Simulation summary

Crystal, Symmetry, Case, observed, Method, Result
AlGa3TiO8, Cm, at 5 GPa, -, DD-PBE0+SOC, calculated direct band gap 5.212 eV
rhombohedral NaAcSeTe, R3m, -, -, HSE06, calculated direct band gap 3.242 eV
1T-HfS2, -, -, -, DD-PBE0, calculated direct band gap 2.577 eV
tetragonal B3As2Sb, I-4m2, pressurized to 5 GPa, -, HSE06, calculated direct band gap 1.525 eV
orthorhombic Cu2SiSeTe2, Cmc21, -, -, HSE06, calculated direct band gap 1.215 eV
tetragonal LaBi2O4Br, P4/mmm, -, -, HSE06, calculated direct band gap 2.934 eV
cubic AlN, F-43m, [111] axis strained uniaxially by -1.5%, "AlN (F-43m): smallest direct gap = 5.93 eV (film, spectroscopic ellipsometry)", GW (G0W0@HSE06), calculated direct band gap 6.486 eV
trigonal Cd5ZnS2Te4, P3m1, -, -, HSE06, calculated direct band gap 1.039 eV; hole effective mass mh* harmonically averaged over directions 0.287 m₀
monoclinic Pb6S3SeTe2, C2/m, [010]–[100] shear strain: +3.6%, -, DD-RSH-CAM, calculated direct band gap 0.663 eV
rhombohedral Cs3TlF4, R3m, "(0001) in-plane biaxial strain of +2%, no out-of-plane cell relaxation", -, optB88-vdW, calculated direct band gap 4.767 eV
monoclinic ZrSe2I2, C2/m, (001)-plane biaxial strain: +1%, -, GW (G0W0@r2SCAN), calculated direct band gap 2.356 eV
hexagonal CsLiSe, P-6m2, -, -, LDA, calculated direct band gap 2.099 eV
rhombohedral Be3Zn2SeTe4, R3m, [11-20] axis strained uniaxially by -1.5%, -, rev-vdW-DF2, calculated direct band gap 1.105 eV
trigonal MoCl6, P-31m, pressurized to 1 GPa, -, LDA, calculated direct band gap 0.618 eV
BaSrBiSbO6, R3, -, -, LDA, calculated direct band gap 2.780 eV
orthorhombic SiSe2, Ibam, pressurized to 2 GPa, -, rVV10, calculated direct band gap 1.415 eV
trigonal CdZn3Se3Te, P3m1, -, -, HSE06, calculated direct band gap 1.390 eV
tetragonal SrLa2S2F4, I4/mmm, (001)-plane biaxial strain: -1%, -, rMGGAC, calculated direct band gap 2.387 eV
monoclinic CsAlSe3, Cc, (001)-plane biaxial strain: +0.8%, -, B3LYP, calculated direct band gap 3.177 eV
tetragonal TaNO, I41md, (001)-plane biaxial strain: +0.75%, "unstrained TaNO (C2/m): smallest direct gap = 2.59 eV (powder, optical)", BEEF-vdW, calculated direct band gap 2.000 eV
trigonal FrAg3S2, P-3m1, -, -, HSE06, calculated direct band gap 3.245 eV
monoclinic I2Br, C2, -, -, HSE12s+SOC, calculated direct band gap 2.178 eV
monoclinic Au2HfCl2Br4, C2/m, using the Tl2HfCl2Br4 cell parameters, -, HSE06, calculated direct band gap 2.387 eV
tetragonal BeCN2, I-4m2, pressurized to 10 GPa, -, GW (G0W0@HSE06), calculated direct band gap 6.862 eV
tetragonal BeGaAlTe4, I-4, (001)-plane biaxial strain: +0.8%, -, evGW0@r2SCAN, calculated direct band gap 2.650 eV
CsSeO4, P-1, -, -, HISS, calculated direct band gap 7.170 eV; Voigt–Reuss–Hill shear modulus 5.72 GPa; Young's modulus (Voigt–Reuss–Hill average) 14.65 GPa; Poisson's ratio from the Hill-averaged bulk and shear moduli 0.280; longitudinal sound speed in the polycrystalline material 2.288 km/s; shear sound speed (polycrystalline) 1.265 km/s
tetragonal CsRbInGaO4, I-4, pressurized to 3 GPa, -, PBEsol, calculated direct band gap 2.510 eV
rhombohedral Sc3Al2AgSe8, R3m, -, -, HSE06, calculated direct band gap 1.144 eV
rhombohedral B4N2PAs, R3m, "+2.4% strain along the [11-20] axis, no transverse cell relaxation", -, HSE06, calculated direct band gap 1.340 eV; strain energy Es 5.926 meV atom⁻¹; uniaxial stress (tension positive) 8.381 GPa
tetragonal Li2GeMoN4, I-4, (001)-plane biaxial strain: -1%, -, HSE06, calculated direct band gap 2.924 eV; strain energy Es 0.824 meV atom⁻¹; average in-plane stress (σxx + σyy)/2 (tensile > 0) -1.127 GPa
tetragonal Mg3BN3, P4/mmm, (001)-plane biaxial strain: -1%, -, PBEsol, calculated direct band gap 0.492 eV
InGaN2, P-4m2, +1% biaxial strain in the (100) plane, "In0.5Ga0.5N (alloy, wurtzite, P63mc): band gap = 1.75 eV (film, 295 K, optical absorption)", TASK, calculated direct band gap 1.027 eV